{"compound": "magnesium tin zinc oxide MgSn2ZnO4", "space_group": "Cmmm, No. 65", "method": "r2SCAN+rVV10", "electronic DOS in a window of about ±0.4 eV centered on the Fermi energy [states/eV per atom]": 0.131}
{"compound": "hafnium zirconium titanium nitride Hf5ZrTiN7", "space_group": "R3m, No. 160", "system": "Bi substitutional on Hf (Bi_{Hf}) (site 5 of 5), 6.67% Bi doping", "method": "LDA", "electronic DOS in a window of about ±0.4 eV centered on the Fermi energy [states/eV per atom]": 0.322}
{"compound": "MgZr3", "space_group": "Pm-3m", "system": "(111) surface, 5.1 Å film", "method": "PW91", "electronic DOS in a window of about ±0.2 eV centered on the Fermi energy [states/eV per atom]": 1.543}
{"compound": "MgNiTe4", "space_group": "P21/c", "system": "(001) surface, 13.4 Å film", "method": "GGA-PBEsol", "avg. NN distance rNN [angstrom]": 2.606, "z_max − z_min of the slab's atomic positions [angstrom]": 11.85, "minimum atomic pair distance r_min [angstrom]": 2.523}
{"compound": "mercury zinc sulfide HgZnS2", "space_group": "P3m1, No. 156", "system": "Cd substitutional on Zn (Cd_{Zn}), 1/9 substitution", "method": "PBE0@PBE", "computed largest spacing between adjacent energy levels near the Fermi level [eV]": 2.288, "computed energy of the lowest unoccupied state relative to the highest occupied state [eV]": 2.288}
{"compound": "CsPbICl2", "space_group": "P4/mmm, No. 123", "method": "PET-OMAD-S (machine-learned potential)", "volume per atom [Å3/atom]": 39.7}
{"compound": "WMoTe4", "space_group": "Pm", "system": "sheet, 1 layer", "method": "optB88-vdW", "remark": "doubtful: it includes the strain energy of another functional's geometry", "formation energy [eV per atom]": -0.05}
{"compound": "BiSbSeTe2", "space_group": "R3m, No. 160", "system": "nanosheet, 2L", "method": "r2SCAN+rVV10", "remark": "doubtful", "ionization potential (IP) [eV]": 4.65}
{"compound": "ThTiB4", "space_group": "Cmmm", "system": "neutral B vacancy (site 1 of 3), 24-atom cell", "method": "r²SCAN", "mean outward relaxation of the nearest neighbours around the defect [angstrom]": 0.213, "maximum host-atom displacement [angstrom]": 0.258}
{"compound": "copper indium aluminum oxide Cu2InAlO4", "space_group": "P-3m1, No. 164", "system": "(11-20)-oriented surface, 7.7 Å slab", "method": "LDA", "remark": "doubtful: it includes the strain energy of another functional's geometry", "surface formation energy [J/m²]": 1.02}
{"compound": "chalcopyrite CuAlSe2", "space_group": "I-42d", "method": "r2SCAN+D3(BJ)-ATM", "computed minimum vertical band gap [eV]": 1.565, "experimental value": "band gap 2.7 eV (chalcopyrite, 298 K)"}
{"compound": "barium nickel arsenide BaNi2As2", "space_group": "C2/m, No. 12", "method": "GGA-PBE", "electronic DOS in a window of about ±0.2 eV centered on the Fermi energy [states/eV per atom]": 0.693}
{"compound": "In4TeSeS2", "space_group": "P3m1, No. 156", "system": "Cl substitutional on Te (Cl_{Te}), 1/4 substitution", "method": "PBE+D3(BJ)", "unit cell dimension a [angstrom]": 4.008, "c-axis lattice parameter [angstrom]": 16.59, "doped-site bond distance d_avg, averaged over the 3 nearest neighbours [angstrom]": 2.723, "ΔV/V (per-atom volumes) [%]": -1.053}
{"compound": "rocksalt LiCl", "system": "(110)-oriented surface, 3.6 Å slab", "method": "GGA-PBE", "computed minimum vertical band gap [eV]": 5.247, "experimental value": "bulk LiCl (Fm-3m): optical gap 8.6 eV (lowest absorption peak)"}
{"compound": "Ta5Sb3As", "space_group": "Cm, No. 8", "method": "revPBE", "electronic DOS in a window of about ±0.4 eV centered on the Fermi energy [states/eV per atom]": 0.371}
{"compound": "platinum nickel palladium silicide Pt4NiPd3Si8", "space_group": "Pm, No. 6", "method": "AM05", "remark": "doubtful: it includes the strain energy of another functional's geometry", "formation energy [eV per atom]": -0.69}
{"compound": "Mg2CdZnS2O2", "space_group": "Pm", "system": "N substituting for O (next to 2 Mg), 25% N", "method": "SCAN", "net spin magnetic moment per cell [μB]": 1, "largest local spin magnetic moment μ_spin [μB]": 0.543}
{"compound": "K2WBr2Cl4", "space_group": "I4/mmm, No. 139", "method": "r²SCAN", "remark": "doubtful", "electronic DOS in a window of about ±0.4 eV centered on the Fermi energy [states/eV per atom]": 0.781}
{"compound": "CdBrI", "system": "nanosheet, with -0.8% equibiaxial strain applied in the sheet plane", "method": "PBEsol+D3", "remark": "doubtful", "ionization potential (IP) [eV]": 6.48}
{"compound": "gallium indium arsenide Ga2In3As5", "space_group": "R3m, No. 160", "system": "(11-20)-oriented surface, 6.3 Å slab", "method": "HSE06+D4", "computed bandgap [eV]": 0.96}
{"compound": "SnGeSi6O16", "space_group": "C2/m", "method": "r²SCAN", "orientationally averaged effective hole mass (harmonic average) [mₑ]": 1.335}
{"compound": "GeSi3", "space_group": "Cmcm, No. 63", "system": "(110)-oriented surface, 12.7 Å slab, dangling bonds saturated with H", "method": "GGA-PBEsol", "ionization potential (IP) [eV]": 4.63}
{"compound": "Li2BaSi", "space_group": "Pmmn", "system": "(100) surface, 4.7 Å film", "method": "PW91", "ionization potential (IP) [eV]": 1.72}
{"compound": "Al5P4As", "space_group": "Imm2", "method": "PET-OMAD-S (machine-learned potential)", "volume per atom [Å3/atom]": 20.9}
{"compound": "B1 NbC", "system": "(001)-oriented surface, 9.0 Å slab", "method": "GGA-PBE", "work function [eV]": 3.55, "experimental value": "NbC (Fm-3m): work function 4.1 eV"}
{"compound": "Si4GeC3", "space_group": "P-43m, No. 215", "system": "Al substitutional on Si (Al_{Si}), 1/16 substitution", "method": "GGA-PBE", "electronic DOS in a window of about ±0.4 eV centered on the Fermi energy [states/eV per atom]": 0.189}
{"compound": "1T'-MoTe2", "system": "nanosheet, 2L", "method": "LDA", "work function [eV]": 4.72, "experimental value": "MoTe2 (1T' (monoclinic), P21/m): work function 4.5 eV (film, UPS)"}
{"compound": "Li4PbSe2I2", "space_group": "P4/mmm, No. 123", "system": "neutral Pb-on-I antisite defect (Pb_{I}) (4-fold site), cell size N_atoms = 36", "method": "GGA-PBE", "remark": "doubtful", "net spin magnetic moment per cell [μB]": 0.324, "largest local spin magnetic moment μ_spin [μB]": 0.033}
{"compound": "indium gallium phosphide InGa3P4", "space_group": "R3m, No. 160", "system": "neutral In-site vacancy (V_{In}), cell size N_atoms = 32", "method": "GGA-PBEsol", "mean outward relaxation of the nearest neighbours around the defect [angstrom]": -0.325, "maximum host-atom displacement [angstrom]": 0.411}
{"compound": "In2AlN3", "space_group": "P3m1", "system": "neutral In-on-Al antisite (site 2 of 2), 36-atom cell, from the pure elements", "method": "GGA-PBEsol", "defect formation energy [eV]": 2.23}
{"compound": "manganese copper carbide Mn3CuC", "space_group": "R-3m, No. 166", "method": "GGA-PBE", "magnetic moment [μB per atom]": 1.38}
{"compound": "BaSrBi", "space_group": "Imm2", "system": "(100) surface, 5.1 Å film", "method": "GGA-PBEsol", "computed minimum vertical band gap [eV]": 0.292}